Mo3RuV4 (space group P4/mmm)
functional: DFT (PBEsol)
remark: doubtful: two programs disagree under PBEsol
n(589 nm): 3.514
extinction coefficient at 589 nm: 3.773
extinction coefficient at 193 nm: 2.583

B2V3 (space group P4/mbm), +1.6% (001) biaxial strain
functional: r2SCAN meta-GGA
n(589 nm): 3.629
n(193 nm): 1.667

molybdenum ditelluride (space group P-6m2), at 2 gigapascals
functional: GW (G0W0@PBEsol)
remark: doubtful
n(589 nm): 4.590
experiment: MoTe2 (2H, P63/mmc) at ambient pressure: refractive index = 3.3 (at 1550 nm, along c, spectroscopic ellipsometry)

CrIr6Ta (space group P4/mmm)
functional: DFT (PBEsol)
remark: doubtful
n(589 nm): 4.427

PbGe2Si5 (space group Pmm2)
functional: r2SCAN meta-GGA
remark: doubtful: the k-mesh, or the interpolation on it, may be too coarse
n(589 nm): 4.673

GeMg4O5 (space group I4/mmm), at 20 gigapascals
functional: HLE17
remark: doubtful
n(589 nm): 2.106
extinction coefficient at 589 nm: 0.377

B2 RuTi
functional: DFT (PBEsol)
remark: doubtful: two programs disagree under PBEsol
n(589 nm): 5.086
extinction coefficient at 193 nm: 2.647

Mo3Nb5 (space group P4/mmm), at 20 gigapascals
functional: r2SCAN meta-GGA
remark: doubtful: two programs disagree under PBEsol
n(589 nm): 3.458
extinction coefficient at 589 nm: 3.949